Calculations on InGa3N3Sb in P3m1 (+2% biaxial strain in (0001), no Poisson relaxation) with rev-vdW-DF2 yield a density of states within about 0.2 eV of the Fermi level of 0.153 states/eV per atom, an energy relative to the unstrained cell of 10.80 meV/atom and a mean in-plane stress, positive in tension of 5.301 GPa.
With PBE, we obtain for ordered In0.5Ga0.5N in R3m a lattice constant a of 3.394 Å, a lattice constant c of 16.73 Å, a density of 6.342 g/cm³ and a mean distance to the nearest neighbour of 2.017 Å.
Measurements on BiSbO4 (C2/c) at ambient pressure find a highest zone-centre phonon of 783 cm⁻¹ (powder, Raman). Calculations on BiSbO4 in Cmmm (at 8 GPa) with SevenNet-l3i5+D3(BJ) (machine-learned potential) (remark: without LO-TO splitting) yield a highest zone-center phonon frequency of 730 cm⁻¹.
With GFN1-xTB (tight binding), we obtain for NbW2MoSe8 in P3m1 ((0001) plane strained biaxially by -3.6%) a volume of 17.6 Å³ per atom.
Calculations on B2NP in R3m with r²SCAN yield a hole mass (harmonic mean over directions) of 0.283 m_e.
With PBEsol, we obtain for RuRh3Co2 in C2/m a formation energy of 0.10 eV per atom.
Calculations on CuCo2Ni in Pmm2 (+2.25% shear strain between [100] and [001]) with PBEsol yield a density of states within about 0.2 eV of the Fermi level of 1.095 states/eV per atom, a mean Fermi velocity of 2.525 10⁵ m/s, a spin polarisation near the Fermi level of -70.96 % and a largest spin moment on one atom of 1.675 μB.
With PET-OMat-S (machine-learned potential), we obtain for CdPb2Te3 in C2 a bulk modulus of 27 GPa.
Calculations on W5HfCN5 in P3m1 with PET-OMAD-S (machine-learned potential) (remark: without LO-TO splitting) yield a highest zone-center phonon frequency of 697 cm⁻¹.
With PBEsol, we obtain for Mo2Cr in P-3m1 a density of states within about 0.2 eV of the Fermi level of 0.964 states/eV per atom.
Experiment gives KO4I (I41/a) a density of 3.6 g/cm³ and a = 5.76, c = 12.66 Å (H0_4 type). Calculations on KO4I in I41/a with PBE yield a density of 3.425 g/cm³, a lattice constant a of 5.864 Å, a lattice constant c of 12.97 Å and a mean distance from the K site to its 8 nearest neighbours of 2.893 Å.
Calculations on MnPtNi6 in Fm-3m with PET-OMat-S (machine-learned potential) yield a volume of 11.7 Å³ per atom.
Calculations on Ca3GeS in Imma with r2SCAN+SOC (remark: doubtful: it includes the strain energy of another functional's geometry) yield a formation energy of -1.27 eV per atom.
When BaTiO3 (Pm-3m) is measured, the band gap is 3.41 eV (thermal gap from high-temperature equilibrium conductivity (above 600 C), conductivity minimum vs PO2). With GW (G0W0 from PBEsol), we obtain for cubic BaTiO3 in Pm-3m a calculated smallest direct gap of 3.248 eV.
Calculations on MoAg in Cmmm (+1.5% shear strain between [010] and [100]) with PET-MAD-S 1.6 (machine-learned potential) yield a lowest optical phonon at the zone centre (negative if imaginary) of 57.72 cm⁻¹.
Calculations on In2GaAlS5O in Cm with r²SCAN yield a hole mass (harmonic mean over directions) of 1.217 m_e.
With PBEsol, we obtain for Ca2PBr in P-6m2 a lowest optical phonon at the zone centre (negative if imaginary) of 88.61 cm⁻¹.
Calculations on TiWTe8 in P422 with PBEsol yield a formation energy of -0.22 eV per atom.
With PBE, we obtain for NaLaHf2O6 in Cmmm a formation energy of -3.18 eV per atom.
Calculations on YNbCoAu in Amm2 (under 3 GPa) with PBEsol yield a density of states within about 0.2 eV of the Fermi level of 0.526 states/eV per atom and a mean Fermi velocity of 3.416 10⁵ m/s.
With WC, we obtain for ordered In0.75Ga0.25 in Cmmm a formation energy of 0.02 eV per atom.
Calculations on PtFe in P4/mmm (on the lattice of MnFe) with PBEsol yield a mean distance to the nearest neighbour of 2.433 Å and a mean distance from the Pt site to its 12 nearest neighbours of 2.434 Å.
With r²SCAN, we obtain for cubic perovskite SrNbO3 in Pm-3m (-1% uniaxial strain along [110]) a density of states within about 0.2 eV of the Fermi level of 0.247 states/eV per atom.
With HSE06@PBE, we obtain for RbLaZr2O6 in Amm2 a calculated band gap of 5.16 eV.